CoCu (P-3m1), (10-10) surface, thickness t = 4.3 Å by GGA-PBEsol → vacuum work function 4.87 eV
ordered Ge$_{0.5}$Si$_{2.5}$N$_4$ (Pm), neutral N-site vacancy (site 8 of 8), 28-atom simulation cell by DFT-LDA (remark: doubtful) → highest spin moment of any atom 0.143 Bohr magnetons
AgO$_4$I (I-42m), (100) surface, thickness t = 10.4 Å by RPBE → ionization potential 6.55 eV
TiPtSi$_2$ (Pmn2$_1$) by GGA-PBE → a-axis length 4.047 angstrom, lattice constant b 5.672 angstrom, c-axis lattice parameter 5.114 angstrom, volumetric mass density 8.463 g/cc, average nearest-neighbor distance ⟨d$_{NN}$⟩ 2.566 angstrom, closest atom–atom distance 2.542 angstrom
TiAl$_2$ (I4$_1$/amd), (001) surface, thickness t = 12.0 Å by DFT-LDA → surface formation energy 1.85 J m-2
InGa2AlAs4 (Cm) by PET-OMAD-S (machine-learned potential) → arithmetic mean of the Voigt and Reuss shear moduli 32.05 GPa, isotropic Young's modulus in the Voigt–Reuss–Hill (VRH) scheme 81.75 GPa, isotropic Poisson ratio (VRH) 0.276, Vickers hardness (empirical model) 4.839 GPa, longitudinal sound velocity v$_l$ (polycrystalline) 4.546 km s⁻¹, transverse elastic wave velocity in the polycrystal 2.531 km s⁻¹
2H epsilon-GaSe, isolated sheet, 4 ML by PBE+D3(BJ) → ionization potential 5.19 eV [measured: GaSe (P-6m2): ionisation energy = 5.4 eV (ultraviolet photoemission in ultrahigh vacuum)]
YSc$_2$AlN$_4$ (R3m) by PET-MAD-S 1.6 (machine-learned potential) → B$_0$ 191 GPa
ZrTi3O8 (C222), Hf substituting for Ti (site 1 of 2), 1 in 9 by optB88-vdW (remark: doubtful: it includes the strain energy of another functional's geometry) → substitutional energy -1.47 eV
SnPb$_2$Si$_3$Ge$_6$ (P31m), In on the Pb site, 1 of 6 replaced by r²SCAN+rVV10 → theoretical HOMO-LUMO energy gap ΔE$_{HL}$ 0.000 eV
CoAgSn2 (Pmn21), (100) surface, 3.9 Å film by GGA-PBE → vacuum work function 3.95 eV
ferroelectric LiNbO3 (R3c), (11-20) surface, 5.1 Å film by DFT-LDA → conduction band minimum below the vacuum level 3.06 eV [measured: LiNbO3 (R3c): electron affinity = 1.5 eV]
anatase TiO2 (I41/amd), (110) surface, 5.3 Å film by DFT-LDA → ionization potential 7.49 eV [measured: TiO2 (anatase, I41/amd): ionisation energy = 7.3 eV (valence band maximum relative to vacuum)]
C14 Laves phase KAu2 (P63/mmc), (10-10) surface, 10.0 Å film by GGA-PBE → vacuum work function 2.64 eV
orthorhombic BaF2 (Pnma), (010) surface, 8.2 Å film by GGA-PBE → conduction band minimum below the vacuum level 1.04 eV
Co$_3$PdSi$_4$ (R3) by GGA-PBEsol (remark: doubtful) → average DOS within approximately ±0.4 eV of the Fermi level 0.354 states/eV per atom
NaLiCa$_6$N$_2$ (P-6m2) by GGA-PBEsol → V/N 28.1 Å³ per atom
Li$_2$PbGeSe$_4$ (I-4), Sb on the Pb site, 1 of 4 replaced by GGA-PBEsol → a-axis length 5.964 angstrom, c-axis lattice parameter 12.23 angstrom, ⟨d$_{NN}$⟩ (dopant site, 4-fold coordination) 2.782 angstrom, relative change in mean atomic volume -0.565 %
Ga6TeSe3S2 (Cm) by r²SCAN+rVV10 → m$_h$* (harmonic average over directions) 0.309 mₑ
LaGa$_2$, (10-11)-oriented film, thickness t ≈ 9 Å by GGA-PBEsol → vacuum work function 3.52 eV
ordered Hf$_{0.75}$Zr$_{0.25}$O$_2$ (Pmm2), neutral Zr-on-Hf antisite defect (site 1 of 2), 24-atom simulation cell by HSE06@PBE → theoretical maximum gap around the Fermi energy 6.325 eV, theoretical HOMO-LUMO energy gap ΔE$_{HL}$ 6.325 eV
ordered WGe$_{0.5}$Si$_{1.5}$ (Amm2), (010) surface, thickness t = 9.1 Å by GGA-PBEsol (remark: doubtful) → average DOS within approximately ±0.2 eV of the Fermi level 0.488 states/eV per atom
AgRhO$_2$ (P6$_3$/mmc), (10-10) surface, thickness t = 7.9 Å by GGA-PBEsol → average nearest-neighbor distance ⟨d$_{NN}$⟩ 2.023 angstrom, film thickness measured between the outermost atomic centers 6.896 angstrom, closest atom–atom distance 1.974 angstrom
eta2-AlCu by GGA-PBEsol → average DOS within approximately ±0.4 eV of the Fermi level 0.201 states/eV per atom